First-principles data

At the GW (G₀W₀@PBE) level, rock-salt NaCl (Fm-3m) shows a calculated smallest direct gap of 8.118 eV. Measurements on NaCl (Fm-3m) find a band gap of 9.0 eV (approximate value).
At the DFT-PBE level, orthorhombic CrMoNi6 (Pmm2) shows a volume of 11.5 Å³ per atom.
According to B3LYP, wurtzite CdTe (P6_3mc) has a calculated smallest direct gap of 1.615 eV. In experiments on CdTe (wurtzite, P63mc), the band gap is 1.53 eV (nanostructure, micro-photoluminescence).
At the DFT-PBE level, chalcopyrite MgSiP2 (+1.5% isotropic strain within the (001) plane) (remark: doubtful) shows a static dielectric constant of 11.4.
At the DFT-PBE level, orthorhombic CoCuAl (Imma) (at 4 GPa) shows a density of states within about 0.2 eV of the Fermi level of 0.573 states/eV per atom, a spin polarisation near the Fermi level of -26.25 % and a largest spin moment on one atom of 0.934 μB.
According to PBE+D3(BJ), orthorhombic TiW2MoS8 (Pmm2) has a calculated band gap of 0.00 eV.
At the DFT-PBEsol level, NbP (P-6m2) shows a bulk modulus of 200 GPa. When NbP (I41md) is measured, the bulk modulus is 207 GPa (synchrotron XRD in a diamond anvil cell).
At the HSE06@PBE level, orthorhombic Sr2PbO4 (Pbam) shows a calculated band gap of 2.60 eV. As measured, Sr2PbO4 (Pbam) has an optical gap of 1.75 eV (roughly, at room temperature, by diffuse reflectance, on a powder).